At the revPBE level, a sheet of ZrSnSe4 (+1.6% biaxial strain in its plane) shows a density of states N(E) averaged over approximately E<sub>F</sub> ± 0.2 eV of 0.191 states/eV per atom.
According to AM05, Cr3Si-type Nb<sub>3</sub>Sb (-3.6% biaxial strain in the (001) plane) has a volume per atom of 17.2 A^3/atom. Experimentally, unstrained Nb3Sb (Pm-3n) has a volume of 18.19 Å³/atom (diffraction).